compound & symmetry & system & theory & V/N [Å³ per atom] & experiment \\
\hline
tetragonal copper dialuminide (CuAl2) & I4/mmm & - & PBE+D3(BJ) & 14 & CuAl2 (I4/mcm): volume 14.96 Å³/atom (diffraction) \\
KNaLi2Se2 & P4mm & +1% biaxial strain in the (001) plane & PBE+D3(BJ) & 22 & - \\
molybdenum (Mo) & - & pressure: 6 GPa & PBEsol & 15 & Mo (Im-3m) at ambient pressure: volume 15.59 Å³/atom (diffraction) \\
orthorhombic SnSi4C5 & Imm2 & +1% (001) biaxial strain & MACE-MPA-0 (machine-learned potential) & 12 & - \\
tetragonal MoTi2N3 & I4/mmm & - & PET-OMAD-S (machine-learned potential) & 10 & - \\
tetragonal Nb3TaC2N2 & I4/mmm & -0.5% (001) biaxial strain & PET-OMat-S (machine-learned potential) & 11 & - \\
BeHg2Cd2Te5 & R3m & - & PBEsol+D3(BJ) & 31 & - \\
LaAuAl3 & I4mm & at 1.5 GPa & LDA & 20 & - \\